Calculated properties

compound & symmetry & system & method & remark & result & observed \\
\hline
Ru₆Zn₄SiGe & C2/m & - & DFT-HSE06 & - & longitudinal speed of sound in a polycrystal 5.781 km/s; transverse speed of sound in a polycrystal 3.053 km/s; elastic Debye temperature 429.8 K & - \\
Ba₂Bi₃ & Immm & +2% equibiaxial strain in (001) & DFT-r2SCAN & - & lattice constant a 4.905 Å; lattice constant b 8.141 Å; lattice constant c 10.16 Å; density 7.379 g/cm³; mean distance to the nearest neighbour 3.495 Å; shortest distance from Ba to its first shell of neighbours 3.697 Å & Ba2Bi3 (Immm): a = 4.819, b = 7.989, c = 9.982 Å (293 K, diffraction, on the paper's own axes) \\
Sr₃TaVO₈ & R3m & - & TM & doubtful & hole mass (harmonic mean over directions) 2.355 m_e & - \\
LaHBrI & R3m & at 2 GPa & SevenNet-l3i5+D3(BJ) (machine-learned potential) & - & volume 25.5 Å³ per atom & - \\
LiGePSe & R3m & - & revTPSS & doubtful: the gap is so narrow that the bands may be inverted & mean electron effective mass 0.09 electron masses & - \\
Pb₂Sn₂Se₂STe & Pmmm & - & mBEEF & - & volume 28.9 Å³ per atom & - \\
ScGa₅N₆ & P3m1 & - & DFT-PBEsol & - & calculated band gap 2.02 eV & - \\
KAsTe₂ & R3m & - & DFT-PBEsol & - & mean electron effective mass 0.11 electron masses & - \\
A15 V3Sn & Pm-3n & -1.5% uniaxial strain along [110], other dimensions held & DFT-r2SCAN & - & lowest optical phonon at the zone centre (negative if imaginary) 95.46 cm⁻¹ & - \\
SrPdPt₂O₆ & Cmmm & +3% equibiaxial strain in (100) & SevenNet-0 (machine-learned potential) & - & energy relative to the unstrained cell 18.09 meV/atom; mean in-plane stress, positive in tension 7.573 GPa & - \\
LiGaSSe & I212121 & -3% biaxial strain in the (010) plane & M11-L & doubtful: the run may have ended in a false, metastable or unconverged electronic or spin state & calculated smallest direct gap 2.861 eV & - \\
Mg4AuAl & I422 & - & DFT-r2SCAN & - & resistivity times mean free path, ρλ (along c) 12.69 10⁻¹⁶ Ω m² & - \\
RbCuAg2TeSe & Cm & - & DFT-PBEsol & - & volume 30.8 Å³ per atom & - \\
IrPtAl₂ & Cmme & - & BEEF-vdW & - & lowest optical phonon at the zone centre (negative if imaginary) 27.20 cm⁻¹ & - \\
BaSrAu₂P₂ & P-3m1 & same cell size and shape as BaSrAg₂P₂ & DFT-HSE06 & - & lowest optical phonon at the zone centre (negative if imaginary) 52.66 cm⁻¹ & - \\
SrRhGa6 & P4/mmm & - & DFT-PBEsol & - & resistivity at 300 K 20.2 μΩ cm & - \\
Ca₃Cd₂Cu₂As₄ & P-3m1 & - & DFT-PBEsol & - & elastic constant C33 84.42 GPa; elastic constant C44 35.76 GPa; Poisson's ratio (Hill average) 0.239; longitudinal speed of sound in a polycrystal 4.583 km/s; transverse speed of sound in a polycrystal 2.683 km/s; elastic Debye temperature 321.1 K & - \\
Zr₂SSeTe₂ & P3m1 & -2% equibiaxial strain in (0001) & r2SCAN+rVV10 & - & lattice constant a 3.785 Å; lattice constant c 13.02 Å; density 5.643 g/cm³; mean distance to the nearest neighbour 2.705 Å; shortest distance from Te to its first shell of neighbours 2.896 Å; longest distance from Te to its first shell of neighbours 2.908 Å & - \\
MgHg₃RhNi & C2/m & - & MACE-MPA-0 (machine-learned potential) & - & volume 20.9 Å³ per atom & - \\
rock-salt BaO & - & -1% equibiaxial strain in (001) & DFT-PBEsol & doubtful: two programs disagree under PBEsol; without LO-TO splitting & highest zone-center phonon frequency 122 cm⁻¹ & unstrained BaO (Fm-3m): highest zone-centre phonon = 146 cm⁻¹ (infrared TO mode) \\
Ge₆S₃Se₂Te & C2/m & - & DFT-r2SCAN & - & formation energy -0.13 eV per atom & - \\
K₂NaLiZn₂Te₄ & C222 & - & TASK & - & calculated smallest direct gap 2.728 eV & - \\
Ga₅PAs₂Sb₂ & R3m & - & PET-MAD-S 1.6 (machine-learned potential) & - & elastic constant C44 33.55 GPa; Poisson's ratio (Hill average) 0.243; Vickers hardness (empirical estimate) 5.563 GPa; longitudinal speed of sound in a polycrystal 4.566 km/s; transverse speed of sound in a polycrystal 2.661 km/s; elastic Debye temperature 301.9 K & - \\
Sc2AlIn3Se6 & Cm & - & BEEF-vdW & - & formation energy -0.99 eV per atom & - \\
Pt₂AgS₃ & P-3m1 & - & DFT-HSE06 & - & density 8.636 g/cm³; mean distance to the nearest neighbour 2.419 Å; lattice constant a 7.059 Å; lattice constant c 5.295 Å; mean distance from Pt to its 4 nearest neighbours 2.343 Å & - \\
Ti₂VNi & P4/mmm & - & DFT-HSE06 & - & lowest optical phonon at the zone centre (negative if imaginary) 164.1 cm⁻¹ & - \\
Ba2SnMnO6 & Fm-3m & - & DFT-PBEsol & not the ground state; without LO-TO splitting & highest zone-center phonon frequency 724 cm⁻¹ & - \\
ordered K₁.₅Li₀.₅O & Ibam & - & r2SCAN+D3(BJ) & without LO-TO splitting & highest zone-center phonon frequency 616 cm⁻¹ & - \\
Nb₂MoRu₄Rh & P4/mmm & - & MACE-MPA-0 (machine-learned potential) & - & lowest optical phonon at the zone centre (negative if imaginary) 57.21 cm⁻¹ & - \\
cubic perovskite BaFeO₃ & - & at 3 GPa & DFT-HSE06 & - & volume 12.0 Å³ per atom & BaFeO3 (R3m) at ambient pressure: volume = 13.08 Å³/atom (293 K, diffraction) \\
TlHF₂ & R-3m & uniaxial strain ∥ [0001]: -1% & DFT-r2SCAN & - & lowest optical phonon at the zone centre (negative if imaginary) 56.83 cm⁻¹; mean electronic relative permittivity 2.374; long-wavelength refractive index (mean over directions) 1.541; birefringence (extraordinary less ordinary index) -0.020 & - \\
Cu₂ZnZrSe₄ & I-42m & +4.5% shear, axes [001] and [100] & DFT-r2SCAN & without LO-TO splitting & highest zone-center phonon frequency 262 cm⁻¹ & - \\